Calculated properties

Task: estimate the MACE-MPA-0 (machine-learned potential) result for Ni<sub>3</sub>Cu<sub>3</sub>Sn<sub>2</sub> (Pm) (-0.75% uniaxial strain along [001]).
Answer: volume 13.5 Å³/atom

Task: estimate the vdW-DF-C09 result for KLaZrNbO<sub>6</sub> (F-43m).
Answer: volume 13.5 Å³/atom

Task: estimate the PBEsol result for ordered LiTa<sub>0.5</sub>Nb<sub>0.5</sub>O<sub>3</sub> (C2) (+1% uniaxial strain along [010]).
Answer: volume 12.0 Å³/atom

Task: estimate the PBEsol result for Zr<sub>2</sub>CdP<sub>2</sub> (P4mm) (at 10 GPa).
Answer: density of states within about 0.2 eV of the Fermi level 0.590 states/eV per atom

Task: estimate the PBEsol result for MnCo<sub>4</sub>Ni<sub>3</sub> (P-4m2) (-0.8% biaxial strain in the (100) plane).
Answer: density of states within about 0.2 eV of the Fermi level 1.197 states/eV per atom, spin polarisation near the Fermi level -25.14 %, largest spin moment on one atom 2.635 μB, energy relative to the unstrained cell 1.157 meV/atom and mean in-plane stress, positive in tension -2.121 GPa

Q: What does PBEsol give for TiO<sub>2</sub> (P3<sub>1</sub>21) (-0.8% uniaxial strain along [1-100])?
A: The mean transverse strain is 0.294 %.

Q: What does LDA give for Hf<sub>3</sub>VCN<sub>3</sub> (I4mm) (remark: doubtful: it includes the strain energy of another functional's geometry)?
A: The formation energy is -1.66 eV/atom.

Q: What does r2SCAN+rVV10 give for InTaSe<sub>4</sub> (P-6m2) (remark: doubtful: it includes the strain energy of another functional's geometry)?
A: The formation energy is -0.51 eV/atom.

Q: What does LDA give for a sheet of ZnSnBr<sub>6</sub>?
A: The electron affinity is 5.28 eV.

Task: estimate the r2SCAN result for a sheet of Hf2SnS3Se3 (+3% biaxial strain in its plane).
Answer: mean electron effective mass 0.44 m_e

Task: estimate the r2SCAN+rVV10 result for ordered ZrS<sub>0.75</sub>Se<sub>1.25</sub> (P3m1) (remark: doubtful).
Answer: density of states within about 0.4 eV of the Fermi level 0.182 states/eV per atom

In experiments on Ag (P63/mmc), the volume is 18.04 Å³/atom (diffraction).
Q: What does EAM (force field) give for 4H-Ag (P63/mmc)?
A: The volume is 17.1 Å³/atom.

Task: estimate the SevenNet-l3i5 (machine-learned potential) result for PdSeO<sub>4</sub> (C2/c).
Answer: volume 17.0 Å³/atom

In the lab, As (R-3m) shows a bulk modulus of 41.2 GPa (single crystal, single-crystal X-ray diffraction in helium at room temperature).
Q: What does PET-OMat-S (machine-learned potential) give for α-As?
A: The bulk modulus is 47 GPa.

Task: estimate the LAK result for Pt<sub>2</sub>NiCu<sub>3</sub> (Cm) (-3% biaxial strain in the (001) plane) (remark: doubtful: the average over energy may be far from the value at the Fermi level itself, and can even change the other way).
Answer: density of states within about 0.2 eV of the Fermi level 0.622 states/eV per atom

Task: estimate the PBEsol result for Cd3BeS2Se2 (Cmm2) (remark: doubtful).
Answer: static dielectric constant 10.1

Q: What does PBE give for ordered PdGe<sub>0.5</sub>Si<sub>0.5</sub> (P2<sub>1</sub>)?
A: The formation energy is -0.37 eV/atom.

Q: What does PBEsol give for TaNbP2 (Pc)?
A: The shortest distance from P to its first shell of neighbours is 2.510 Å and the longest distance from P to its first shell of neighbours is 2.524 Å.

Q: What does LDA give for Ga<sub>3</sub>Al<sub>2</sub>BN<sub>6</sub> (Cm) (at 6 GPa)?
A: The hole mass (harmonic mean over directions) is 0.698 m_e.

Q: What does PBEsol give for Y<sub>2</sub>TlP<sub>3</sub> (P-6m2) (on the lattice of Y2InP3)?
A: The calculated band gap is 0.00 eV.

Task: estimate the PBEsol result for WMoN2 (Pmma) (remark: doubtful: the cells may differ in a second way, such as a distortion that only some of them made, so their differences needn't come from the stated change).
Answer: density of states within about 0.4 eV of the Fermi level 0.430 states/eV per atom

Task: estimate the PBE result for ordered Hf<sub>0.5</sub>Ti<sub>0.5</sub>O<sub>2</sub> (Pmn2<sub>1</sub>) (at 2 GPa) (remark: doubtful).
Answer: mean electron effective mass 1.69 m_e

Task: estimate the LDA result for CsKHfF<sub>6</sub> (P3m1) (+2.4% biaxial strain in the (0001) plane).
Answer: calculated smallest direct gap 6.858 eV

Task: estimate the r2SCAN+D3(BJ) result for Al<sub>8</sub>N<sub>5</sub>P<sub>3</sub> (P3m1).
Answer: calculated band gap 0.00 eV